First-principles data

crystal; space group; system; functional; cell volume per atom [Å^3/atom]; experiment
Cd3 Sn1 Te4; Pm-3m, cubic; -; rSCAN; 29.0; -
Al1 In5 N4 Sb2; P3m1, trigonal; -; MS1; 19.0; -
pseudocubic Si3P4; P-43m, cubic; -; DFT-PBEsol; 18.2; -
Nb3Si5C8; P3m1; +2.4% uniaxial strain along [1-100]; DFT-PBEsol; 11.9; -
Pt8 Rh1; I4/mmm, tetragonal; uniaxially strained by +1.5% along [001]; DFT-HSE06; 15.0; -
C4H9NO4Se; Pc, monoclinic; under 4.5 GPa pressure; rVV10; 8.3; -
Cd1 Pb2 S6 Sn3; C2/m, monoclinic; -; PET-OMAD-S (machine-learned potential); 23.9; -
Cr2 Fe1 Na1 O8; C2/m, monoclinic; -; DFT-PBEsol; 13.4; -
In5AlN3P3; P3m1; -; PET-OMAD-S (machine-learned potential); 19.3; -
Gd1 Zn2; Fd-3m, cubic; uniaxially strained by +1% along [110]; DFT-PBEsol; 18.6; -
Ge1 N4 Si1 Zr1; Imma, orthorhombic; (001) biaxial strain, ε = +0.5%; DFT-PBEsol; 10.7; -
V; Im-3m, cubic; (111) biaxial strain, ε = -1%; TM; 13.3; unstrained V (Im-3m): volume 13.83 Å³/atom (diffraction)
Nb2 Se7 Te1 Zr2; Pm, monoclinic; -; r2SCAN+D3(BJ); 24.1; -
Ag1 Ge1 Zr1; I4/mmm, tetragonal; -; DFT-r2SCAN; 18.5; -
Co7 Ir1 Ti8; I4/mmm, tetragonal; under 16 GPa pressure; DFT-r2SCAN; 12.5; -
K2Cu2STe; Amm2; -; DFT (LDA); 28.6; -
CsRbCu6Se4; Cm; -; SevenNet-l3i5 (machine-learned potential); 21.4; -
As2 B1 Ga2 P1; Imm2, orthorhombic; (001) biaxial strain, ε = +2%; DFT-r2SCAN; 19.0; -
Co1 Fe14 Ni1; I4/mmm, tetragonal; (001) biaxial strain, ε = +2%; MACE-MPA-0 (machine-learned potential); 12.0; -
C2H6Mg; P2_1/c, monoclinic; -; HSE06+D3; 8.3; -
Ta7Mo; R-3m; -; EAM (force field); 17.7; -
PtAuAg2; R-3m; -1.2% uniaxial strain along [0001]; DFT-PBEsol; 16.1; -
C6H12AgN2O8; P-1; -1.2% biaxial strain in the (001) plane; rVV10; 9.2; -
Ir1 Ni2 Sc4 Zn1; R-3m, rhombohedral; uniaxially strained by -1% along [1-100]; DFT-PBEsol; 16.2; -